Simulation summary

- La3Te2S [#164]: r2SCAN+rVV10 net spin moment 0.00 Bohr magnetons per atom
- Sr2Rh2Cu15 [#166]: r2SCAN meta-GGA net spin moment 0.00 Bohr magnetons per atom
- Cu2MgSiTe4 [#121]: HSE06 hybrid DFT calculated min. direct gap 1.67 eV, mass density 5.11 g/cm³, formation energy ΔEcp relative to the most competing phases -2 meV atom⁻¹
- calcite LuBO3 [R-3c]: PBEsol, with HSE06's band energies electron mobility weighted by the density-of-states effective mass to the power 3/2 18 cm² V⁻¹ s⁻¹, electron mobility μn parallel to c (tetragonal, trigonal or hexagonal symmetry) 54 cm² V⁻¹ s⁻¹
- Cs2Pd3S4 [#69]: r2SCAN meta-GGA high-frequency dielectric constant ε∞ (r2SCAN) 6.04
- HgZn2Se3 [#9]: HSE06 hybrid DFT calculated min. direct gap 1.43 eV, bandgap calculated with spin–orbit coupling (SOC) 1.30 eV
- lithium perchlorate [#63]: r2SCAN+rVV10 atomic volume 11.0 A^3/atom; vs experimental value: LiClO4 (Pnma): volume 12.05 Å³/atom (diffraction)
- lithium aluminum telluride [#122]: G0W0 with spin-orbit coupling calculated electronic band gap 3.52 eV
- margarosanite (Ca2PbSi3O9): r2SCAN meta-GGA largest principal value of the lattice thermal conductivity tensor at 300 K calculated with the r²SCAN functional 2.37 W m⁻¹ K⁻¹
- Zn4SeS3 [#31]: HSEsol net spin moment 0.00 Bohr magnetons per atom
- HZO [#14]: a fit to the RPA's screening (on r2SCAN's bands) screening wavenumber 1.42 Å⁻¹
- Ti4SiN3 [P63/mmc]: phonons alone in r2SCAN, at 300 K r2SCAN electron mean free path at 300 K, including any spin-orbit correction 3.4 nm, intrinsic (phonon-limited) resistivity ρ at 300 K 36.88 micro-ohm cm
- VCo [Pm-3m], (211) surface: r2SCAN meta-GGA vacuum work function 4.05 eV
- β-NaFeO2-type lithium thiogallate: r2SCAN+rVV10 atomic volume 19.8 A^3/atom; vs experimental value: volume 19.90 Å³/atom (diffraction)
- GdNpTe4 [#44]: r2SCAN meta-GGA shear modulus μ 27 GPa, Young modulus 68 GPa
- FeAl4Si [#140]: r2SCAN meta-GGA mass density 3.56 g/cm³, formation energy ΔEcp relative to the most competing phases 34 meV atom⁻¹, cohesive energy (E_coh) 4.08 eV/atom, DOS at EF 0.08 per eV per atom